- In2Al3GaAs4P2 in Cm, external pressure of 2 GPa: HSE atomic volume 23.2 Å^3/atom
- BeZn4SeTe4 in Imm2, +0.5% biaxial strain in the (100) plane: PET-OMat-S+D3(BJ) (machine-learned potential) atomic volume 25.9 Å^3/atom
- LiScPtSn in F-43m: r²SCAN atomic volume 17.1 Å^3/atom
- GaVO4 in Cmcm: PET-OMAD-S (machine-learned potential) atomic volume 11.5 Å^3/atom
- ordered Si0.5Ge0.375Sn0.125 in R3m: GGA-PBEsol atomic volume 22.6 Å^3/atom
- ordered Ba0.75Sr0.25O in Cmmm: DFT-LDA atomic volume 19.2 Å^3/atom
- Ti2Bi in I4/mmm: r²SCAN atomic volume 20.5 Å^3/atom
- Y5InN6 in P2/m: HSE atomic volume 14.2 Å^3/atom
- CaY2SnO6 in R3: HSE atomic volume 13.8 Å^3/atom
- zinc-blende BAs, (110)-plane biaxial strain: +2%: PET-OMat-S (machine-learned potential) atomic volume 14.5 Å^3/atom [observed: unstrained BAs (F-43m): volume = 13.63 Å³/atom (diffraction)]
- LiCuGa2Se4 in I-4, uniaxial [110] strain of +0.75%: GGA-PBEsol atomic volume 22.1 Å^3/atom
- Y2Ni6B in Fm-3m: HSEsol atomic volume 12.6 Å^3/atom
- CuAu2NiIn in P3m1: r²SCAN atomic volume 17.3 Å^3/atom
- MgInZr8Cu2 in I4/mmm: r2SCAN-L atomic volume 21.0 Å^3/atom
- CuAuI2 in P-4m2: GGA-PBEsol atomic volume 29.2 Å^3/atom
- YPd4CuGa2 in P4/mmm: PET-OMAD-S (machine-learned potential) atomic volume 15.3 Å^3/atom
- ordered GaSbSe0.5S0.5Te2 in P2/m: r2SCAN+D3(BJ) atomic volume 27.7 Å^3/atom
- ZrTi2SiO8 in Cmmm: HSE atomic volume 10.2 Å^3/atom
- CdSnPAs in I2_12_12_1, (100)-plane biaxial strain: -2%: N12 atomic volume 25.8 Å^3/atom
- hcp Au in P6_3/mmc: HISS atomic volume 17.6 Å^3/atom [observed: volume = 17.77 Å³/atom (diffraction)]
- h-BN in P63/mmc: GFN1-xTB (tight binding) atomic volume 9.3 Å^3/atom [observed: volume = 9.04 Å³/atom (diffraction)]
- Sn3Ge8Pb in P3m1: r²SCAN atomic volume 27.3 Å^3/atom
- AgAlO2 in I-42d: vdW-DF atomic volume 13.7 Å^3/atom [observed: AgAlO2 (P63/mmc): volume = 11.09 Å³/atom (diffraction)]
- Y4CNS2 in P2/m: r2SCAN+SOC atomic volume 18.3 Å^3/atom
- NaHfZrN3 in C2/m: MACE-MPA-0 (machine-learned potential) atomic volume 13.0 Å^3/atom
- LiTlHfF6 in P312: HSE atomic volume 17.7 Å^3/atom
- ordered Ca4NBiTe0.5Se0.5 in Amm2: HSE atomic volume 26.0 Å^3/atom
- Rb2PtC2 in P-3m1: GGA-PBEsol atomic volume 25.6 Å^3/atom [observed: volume = 26.08 Å³/atom (diffraction)]
- VCuAl2 in P4/mmm: PET-OMAD-S (machine-learned potential) atomic volume 13.4 Å^3/atom
- Ge2Si in P3m1, -1.5% biaxial strain in the (0001) plane: PET-OMat-S (machine-learned potential) atomic volume 22.0 Å^3/atom
- ordered Hf0.75Ti0.25P in P3m1, external pressure of 5 GPa: r²SCAN atomic volume 16.8 Å^3/atom
- BaCdGa3 in I-4m2: GGA-PBEsol atomic volume 22.9 Å^3/atom